DFT results

compound; symmetry; case; functional; remark; result; experimental value
cubic Pu-Al compound PuAl₃; Pm-3m; ε_biax = +4.5% in the (001) plane, all other strains zero; r2SCAN; -; "DOS near EF (about ±0.4 eV) 0.989 states/eV per atom; highest spin moment of any atom 5.207 Bohr magnetons; ΔE vs. the undeformed cell 41.83 meV/atom; mean biaxial stress (tension positive) 7.339 GPa"; -
monoclinic CrTa₄NbGe₆ (chromium tantalum niobium germanide); P2/m; -; HSE06; -; calculated bandgap 0.00 eV; -
monoclinic Sc₂Cu₆Ge (scandium copper germanide); C2/m; at p = 6 GPa; TASK; -; calculated bandgap 0.00 eV; -
rhombohedral Ir₃Te₂ (iridium telluride); R32; -; SCAN; -; calculated bandgap 0.00 eV; -
rhombohedral Ti₃O (titanium oxide); R32; at p = 8 GPa; GFN1-xTB (tight binding); -; DOS near EF (about ±0.4 eV) 2.899 states/eV per atom; -
GeSb4S7; P-3m1; +1.5% biaxial strain in the (0001) plane; GLLB-SC; -; electron effective mass m* 0.26 m_e; -
Nb3Ru5Co4; Pmmm; -; r2SCAN+rVV10; -; formation enthalpy -0.08 eV per atom; -
Rh6SnPb; Cm; -; PET-OMAD-S (machine-learned potential); -; "Voigt–Reuss–Hill shear modulus 87.86 GPa; Young's modulus (Voigt–Reuss–Hill average) 233.7 GPa; maximum zone-centre phonon frequency ω_max of the modelled cell 220.8 cm-1; energy relative to the ordered Cmmm structure -2.742 meV/atom; VRH Poisson's ratio 0.330; polycrystalline P-wave velocity 5.173 km/s"; -
rhombohedral Ru-Rh-Ni-Al compound Ru₂RhNi₂Al₅; R-3m; -; SevenNet-l3i5 (machine-learned potential); -; bulk modulus B0 202 GPa; -
tetragonal Ru-Zn-Ga compound Ru₄ZnGa₅; P4/mmm; -; PET-MAD-S 1.6 (machine-learned potential); -; formation enthalpy -0.29 eV per atom; -
rhombohedral K₃TaSeTe₃; R3m; uniaxial strain ε = +0.5% along [0001]; HSE06; -; calculated bandgap 2.06 eV; -
FePt3; I4/mmm; -; PBEsol; -; atomic volume 14.3 Å3/atom; FePt3 (Pm-3m): volume = 14.42 Å³/atom (diffraction)
monoclinic Pt-Pd-Ni compound PtPd₂Ni₆; C2/m; -; PBEsol; -; net spin moment 0.59 μB/atom; -
B2 NiMn; -; uniaxial strain ε = -2% along [001]; PBEsol; -; "DOS near EF (about ±0.2 eV) 0.750 states/eV per atom; mean Fermi speed 3.377 10⁵ m/s; spin polarization near the Fermi level -62.74 %; highest spin moment of any atom 3.420 Bohr magnetons; uniaxial stress (tension positive) -0.331 GPa"; -
tetragonal Ni₅PbAs (nickel lead arsenide); P4/mmm; at the lattice parameters of Ni₅GeAs; r2SCAN; -; "nearest-neighbor distance averaged over all atoms 2.339 Å; mean distance d_avg of the 12 nearest atoms from the Pb site 2.579 Å"; -
monoclinic AuSbSe; C2/m; at p = 2 GPa; r2SCAN; -; "cell parameter a 11.72 Å; unit-cell parameter b 3.912 Å; c-axis lattice parameter 6.736 Å; ρ 8.849 g/cm^3; nearest-neighbor distance averaged over all atoms 2.601 Å; shortest Sb–X distance (X in the first shell) 2.648 Å"; -
tetragonal ErAlP₂O₈; I-4m2; at the lattice parameters of ErScP₂O₈; PBEsol; -; net spin moment 0.25 μB/atom; -
PbTi2GeO6; Fm-3m; at 8 GPa; HSE06; -; calculated bandgap 2.90 eV; -
M-Nb2O5; I4/mmm; -; vdW-DF3-opt2; -; calculated smallest direct gap 2.047 eV; Nb2O5 (orthorhombic T-phase, Pbam): band gap = 3.42 eV (powder, UV-vis spectroscopy)
hexagonal Y-Au-Ag compound Y₃Au₂Ag₃; P-62m; -; SevenNet-l3i5 (machine-learned potential); -; lowest q = 0 optical phonon frequency ν_opt (minus sign if imaginary) 56.30 cm-1; -
orthorhombic Co-Au-Ni compound CoAu₃Ni₃; Imm2; -; PET-OMat-S (machine-learned potential); -; formation enthalpy 0.11 eV per atom; -
monoclinic La-Y-Bi compound LaY₅Bi₆; C2/m; uniaxial strain ε = -2.4% along [100]; r2SCAN; -; "cell parameter a 7.625 Å; unit-cell parameter b 13.61 Å; c-axis lattice parameter 7.882 Å; ρ 7.913 g/cm^3; nearest-neighbor distance averaged over all atoms 3.147 Å; shortest Y–X distance (X in the first shell) 3.107 Å"; -
monoclinic ZrTaNbMoS₈; Cm; -; optB88-vdW; doubtful: it includes the strain energy of another functional's geometry; formation enthalpy -1.32 eV per atom; -
orthorhombic K₂Rb₂TeSe; Imma; -; r2SCANh; -; calculated smallest direct gap 2.955 eV; -
α-N; Pa-3; -; rev-vdW-DF2; -; "cell parameter a 5.503 Å; ρ 1.117 g/cm^3; nearest-neighbor distance averaged over all atoms 1.111 Å; shortest N–X distance (X in the first shell) 1.111 Å; d_max from N to its first coordination shell 1.111 Å"; a = 5.67 Å (cubic, molecular centres on fcc lattice, 20 K), density = 1.026 g/cm³ (face-centred cubic, single crystal)
orthorhombic InAl₃As₄ (indium aluminum arsenide); Amm2; -; HSE06; -; energy relative to the ordered Pmm2 structure 8.277 meV/atom; -
orthorhombic CaZrO₃; -; (010) plane strained biaxially by +2.4%; rigid-ion Morse (force field); -; "ΔE vs. the undeformed cell 17.93 meV/atom; mean biaxial stress (tension positive) 8.846 GPa"; -
monoclinic FeP₂S₄; C2/m; -; LDA; doubtful: it includes the strain energy of another functional's geometry; formation enthalpy -0.24 eV per atom; -
tetragonal LaCo₆As₂ (lanthanum cobalt arsenide); P4/mmm; -; r2SCAN; doubtful; atomic volume 14.9 Å3/atom; -
tetragonal Fe-Ga-Tl compound Fe₆GaTl; P4/mmm; -; LDA; -; net spin moment 1.70 μB/atom; -
tetragonal Sc-Pd-Cu compound Sc₂PdCu; P4/mmm; -; PET-OMAD-S (machine-learned potential); without LO-TO splitting; highest Γ-point phonon frequency 259 cm-1; -
CsSn2Br5; I4/mcm; +1.5% uniaxial strain along [110]; CHGNet 0.3.0 (machine-learned potential); -; "ΔE vs. the undeformed cell 0.174 meV/atom; uniaxial stress (tension positive) 0.087 GPa"; -